First-principles data

Within LDA+SOC, tetragonal LaRu₂B₂ [I4/mmm, no. 139] is found to have an average DOS within approximately ±0.2 eV of the Fermi level of 0.523 states/eV per atom.
Within GGA-PBEsol, trigonal Sc₂In₃Ga₃N₈ [P3m1, no. 156] is found to have an average volume per atom of 13.6 Å^3/atom.
Within HSE, monoclinic Sr₂Zn₂In₂Cd₃Ga [C2, no. 5] is found to have a formation energy of -0.30 eV per atom.
monoclinic Cd₄Hg₂S₃TeSe₂ [Cm, no. 8] was studied in SG4 (remark: without LO-TO splitting), where its highest Γ-point phonon frequency equals 280 1/cm.
monoclinic W₃Te₅Se [Cm, no. 8] (using the W₃Te₅S cell parameters) was studied in r2SCAN+rVV10, where its ⟨d_NN⟩ equals 2.635 Å and its avg. NN distance at the Se site (3 neighbors) equals 2.532 Å.
Within GGA-PBEsol, BeZn3TeS3 [Cm] is found to have a K_0 of 73 GPa.
Within GGA-PBEsol, tetragonal Y₂LiSb₄ [P4̄m2, no. 115] is found to have an average DOS within approximately ±0.2 eV of the Fermi level of 0.361 states/eV per atom, a G_Hill of 29.65 GPa, a Young's modulus (Voigt–Reuss–Hill average) of 76.47 GPa, an elastic stiffness c11 of 105.7 GPa, an elastic stiffness c12 of 65.29 GPa and an elastic stiffness c13 of 35.78 GPa.
Within GGA-PBEsol, zinc-blende ZnSe [F4̄3m, no. 216] is found to have a calculated bandgap of 1.23 eV. In experiments on it, the band gap is 2.7 eV (p-type).
Within PET-MAD-S 1.6+D3(BJ) (machine-learned potential), triclinic BiSe₂S₃F [P1, no. 1] is found to have an average volume per atom of 24.6 Å^3/atom.
Within HSE, orthorhombic WMoPt₂ [Pmm2, no. 25] is found to have an average DOS within approximately ±0.2 eV of the Fermi level of 0.409 states/eV per atom and a Fermi-surface average of v_F of 5.439 10⁵ m/s.
Within BLYP, SiO2 [C2221] is found to have a calculated bandgap of 5.75 eV. When SiO2 (phase not stated) is measured, the band gap is 8.8 eV.
TaReS3Te [P3m1] was studied in DFT-LDA, where its average DOS within approximately ±0.2 eV of the Fermi level equals 0.855 states/eV per atom and its maximum spin magnetic moment on a single atom equals 0.000 μB.
rhombohedral Al₂B₃N₅ [R3m, no. 160] (ε_biax = -1.5% in the (0001) plane) was studied in r²SCAN, where its ΔE vs. the undeformed cell equals 7.552 meV atom⁻¹ and its mean in-plane normal stress in the tension-positive convention equals -10.83 GPa.
Within MS-B86bl, cubic Laves phase NdIr₂ is found to have an average volume per atom of 18.0 Å^3/atom. In the lab, it shows a volume of 18.33 Å³/atom (diffraction).
tetragonal Ca₂Au₂SeTeF₂ [P4mm, no. 99] was studied in GGA-PBEsol (remark: without LO-TO splitting), where its highest Γ-point phonon frequency equals 290 1/cm.
trigonal Pb₅Ge₄Si₃ [P3m1, no. 156] was studied in PET-OMat-S (machine-learned potential), where its formation energy equals 0.31 eV per atom.